DFT results

Formula; Space group; System; Functional; Remark; Result; experiment
HfZrNb2N4; Cmmm, No. 65; -; PET-OMat-S (machine-learned potential); -; bulk modulus K 264 GPa; -
Pd; Fm-3m, No. 225; -; DFT (LDA); -; V/N 14.2 Å³ per atom; volume = 14.71 Å³/atom (diffraction)
AlB2P2As; I-4m2, No. 119; -; DFT (LDA); -; V/N 14.6 Å³ per atom; -
IrSn; P63/mmc, No. 194; in the AuSn lattice; DFT-PBEsol; -; "average distance from each atom to its closest neighbor 2.814 Å; avg. NN distance at the Ir site (8 neighbors) 2.837 Å"; -
Cu3Au-type VIr3; -; -; PET-OMAD-S (machine-learned potential); -; "Poisson's ratio from the Hill-averaged bulk and shear moduli 0.230; longitudinal sound speed in the polycrystalline material 5.641 km/s; polycrystalline transverse sound velocity 3.341 km/s; ΘD (elastic) 461.1 K"; -
Cu3Au-type PdAu3; -; -; DFT-r2SCAN; doubtful; electronic density of states near the Fermi level (within about 0.4 eV) 0.305 states/eV per atom; -
CaNiBN; P4/nmm; -; DFT-r2SCAN; -; electronic density of states near the Fermi level (within about 0.2 eV) 0.134 states/eV per atom; -
gamma-TiAl; -; external pressure of 4 GPa; DFT-PBEsol; -; volumetric change -3.077 %; -
Lu; P63/mmc; -; LAK; -; "electronic density of states near the Fermi level (within about 0.2 eV) 1.534 states/eV per atom; ⟨vF⟩ 3.283 10⁵ m/s"; -
AgCuSi; P63/mmc, No. 194; -; PET-MAD-S 1.6 (machine-learned potential); -; V/N 14.5 Å³ per atom; -
Rh3Ag; P4/mmm; -; DFT-r2SCAN; -; computed band gap Eg 0.00 eV; -
O3-NaRhO2; -; -; PET-OMAD-S (machine-learned potential); -; "G_VRH 67.67 GPa; Young's modulus (Voigt–Reuss–Hill average) 171.8 GPa; elastic constant C11 270.6 GPa; elastic constant C12 97.93 GPa; elastic constant C13 70.71 GPa; elastic constant C33 152.0 GPa"; -
delafossite LaCuO2; -; external pressure of 8 GPa; PBE+U; -; computed direct gap Eg,dir 3.074 eV; -
pyrite-type OsS2; Pa-3, No. 205; -; PET-OMAD-S (machine-learned potential); without LO-TO splitting; ω_max(Γ) 451 cm^-1; -
NaZnAs; F-43m; -; LAK; -; ΔHf -0.41 eV/atom; -
rutile-type ZnF2; -; -; DFT-HSE06; -; computed band gap Eg 6.07 eV; band gap = 7.0 eV